DFT results

crystal, space group, system, method, remark, result, observed
KNbH3, No. 221, "(111) biaxial strain, ε = -2%", DFT-PBEsol, without LO-TO splitting, top zone-centre optical mode 1511 cm^-1, -
CsTlF2, No. 123, -, revPBE, -, hole effective mass (harmonic mean over directions) 0.736 m_0, -
AuIn5S8, No. 216, -, DFT-PBE, -, VRH shear modulus G 18.63 GPa; Young's modulus (Voigt–Reuss–Hill average) 50.86 GPa; elastic stiffness constant C11 74.80 GPa; elastic stiffness constant C12 56.69 GPa; elastic stiffness constant C44 30.09 GPa; Voigt-Reuss-Hill Poisson ratio ν_VRH 0.365, -
MnFe4Co3, No. 6, -, DFT-PBEsol, -, D(E) averaged from about 0.2 eV below to about 0.2 eV above E_F 0.928 states/eV per atom; electron spin polarization in an energy window around E_F 0.74 %; maximum atom-resolved spin moment 2.545 μ_B, -
argutite (germanium oxide), -, -, hybrid DFT (HSE06), -, computed smallest valence-to-conduction band gap at the same k-point 3.094 eV, "band gap 4.6 eV (rutile, single crystal, spectroscopic ellipsometry)"
Ca3Ti2SnO9, Cm, -, revPBE, doubtful: it includes the strain energy of another functional's geometry, ΔE_f -2.60 eV per atom, -
Zr5Bi3Sb, P63/mcm, -, MACE-MPA-0 (machine-learned potential), -, ΔE_f -0.44 eV per atom, -
Ti2Zr2MoC5, No. 160, "(0001) biaxial strain, ε = -1.5%", RPBE, -, D(E) averaged from about 0.2 eV below to about 0.2 eV above E_F 0.229 states/eV per atom, -
AgZn, No. 221, constrained to the MnZn lattice, DFT-PBEsol, -, D(E) averaged from about 0.2 eV below to about 0.2 eV above E_F 0.213 states/eV per atom; average v_F 14.72 10⁵ m/s; elastic stiffness constant C11 289.8 GPa; elastic stiffness constant C12 263.4 GPa; elastic stiffness constant C44 134.8 GPa, -
WMo3O12, No. 6, -, rVV10, -, V/N 12.9 A^3/atom, -
sodium metabismuthate, No. 161, relaxed from the Cc phase, DFT-PBEsol, -, ΔE_f -1.15 eV per atom, -
Mn3Co3Pt2, P-4m2, +1% uniaxial strain along [001], PET-OMat-S (machine-learned potential), -, V/N 12.7 A^3/atom, -
Si4GeC3, No. 215, "(001) biaxial strain, ε = +3%", CHGNet 0.3.0 (machine-learned potential), -, ΔE vs. the undeformed cell 11.21 meV/atom; average in-plane stress (σ_xx + σ_yy)/2 (tensile > 0) 4.995 GPa, -
CsYCdSe3, No. 63, "+3.6% shear, axes [010] and [001]", DFT-PBEsol, -, average electron effective mass 0.24 m_0, -
Eu6Si5C2, No. 59, -, PBE+U, -, lattice parameter a 3.942 Å; lattice parameter b 17.99 Å; c-axis lattice parameter 9.003 Å, -
HfZrTi2Si4, No. 6, -, DFT-PBEsol, -, D(E) averaged from about 0.2 eV below to about 0.2 eV above E_F 0.288 states/eV per atom, -
CoNi3Si4, No. 6, +1% [010] uniaxial strain, CHGNet 0.3.0 (machine-learned potential), doubtful: it relaxed to a cell whose proportions differ from the given one's by over 8%, V/N 12.0 A^3/atom, -
double perovskite Ba2CaOsO6, -, "(111) biaxial strain, ε = +1.5%", revPBE, -, D(E) averaged from about 0.2 eV below to about 0.2 eV above E_F 0.463 states/eV per atom; electron spin polarization in an energy window around E_F 89.33 %; maximum atom-resolved spin moment 0.841 μ_B; ΔE vs. the undeformed cell 3.666 meV/atom; average in-plane stress (σ_xx + σ_yy)/2 (tensile > 0) 2.489 GPa, -
TiVO4, No. 119, -, LAK, -, D(E) averaged from about 0.2 eV below to about 0.2 eV above E_F 0.565 states/eV per atom; electron spin polarization in an energy window around E_F 100 %; maximum atom-resolved spin moment 1.063 μ_B, -
hcp zinc metal, No. 194, under 5 GPa, DFT-PBEsol, -, V/N 13.6 A^3/atom, Zn (P63/mmc) at ambient pressure: volume 15.21 Å³/atom (diffraction)
Co2NiPO7, No. 8, -, DFT (r2SCAN), -, net magnetization 0.00 μB/atom, -
TiS3, P21/m, -1.5% biaxial strain in the (001) plane, PET-MAD-S 1.6+D3(BJ) (machine-learned potential), -, V/N 18.0 A^3/atom, "unstrained TiS3 (P21/m): volume 18.12 Å³/atom (293 K, diffraction)"
Al2AsP, No. 115, -1% [110] uniaxial strain, DFT-PBE, -, static dielectric constant κ 10.9, -
InGaSSe, No. 164, -, PBE+D3(BJ), -, lattice parameter a 3.799 Å; c-axis lattice parameter 16.15 Å; density 4.862 g/cc; average nearest-neighbor distance ⟨d_NN⟩ 2.510 Å, -